Computed values

In2GaAlP4 (space group R3m) was studied in PET-OMat-S (machine-learned potential), where its volume equals 24 Å³ per atom. Fe6PtAg (space group P4/mmm) was studied in GGA-PBEsol, where its volume equals 13 Å³ per atom. Measurements on Ta (Im-3m) find a volume of 18.06 Å³/atom (diffraction). Within optB86b-vdW, body-centered cubic tantalum is found to have a volume of 18 Å³ per atom. Within PET-OMAD-S (machine-learned potential), GaSc3O6 (space group #146) ((0001) biaxial strain, ε = -1%) is found to have a volume of 11 Å³ per atom. Within LDA, Ga4P3As (space group Amm2) (at 1.5 GPa) is found to have a volume of 20 Å³ per atom. Within GGA-PBEsol, SrTaP2Cl (space group #46) ((001) biaxial strain, ε = +2.4%) is found to have a volume of 23 Å³ per atom. Within GGA-PBE, Hg3B2Ge3C2 (space group #187) is found to have a volume of 18 Å³ per atom. ordered W0.5Mo0.5SSe (space group #187) was studied in PBE+D3(BJ), where its volume equals 19 Å³ per atom. As measured, SnSe (Fm-3m) has a volume of 27.27 Å³/atom (diffraction). NaCl-type tin monoselenide was studied in LDA, where its volume equals 26 Å³ per atom. Within PET-OMat-S (machine-learned potential), Sr2PdZnSi6 (space group #8) (external pressure of 10 GPa) is found to have a volume of 17 Å³ per atom. Ge2BiSbTe5 (space group #160) (external pressure of 3 GPa) was studied in optB88-vdW, where its volume equals 31 Å³ per atom. In experiments on TiO2 (P42/mnm), the volume is 10.41 Å³/atom (diffraction). titanium dioxide (space group #137) was studied in PBE+U, where its volume equals 10 Å³ per atom. Measurements on Pt (Fm-3m) find a volume of 15.08 Å³/atom (diffraction). Within GGA-PBE, Pt (space group Fm-3m) is found to have a volume of 16 Å³ per atom. CaHF (space group F-43m) was studied in SevenNet-l3i5 (machine-learned potential), where its volume equals 14 Å³ per atom. Within GGA-PBE, GeSb2S4 (space group #119) (external pressure of 2 GPa) is found to have a volume of 23 Å³ per atom. Within EAM (force field), Cu2NiAg (space group R3m) is found to have a volume of 13 Å³ per atom.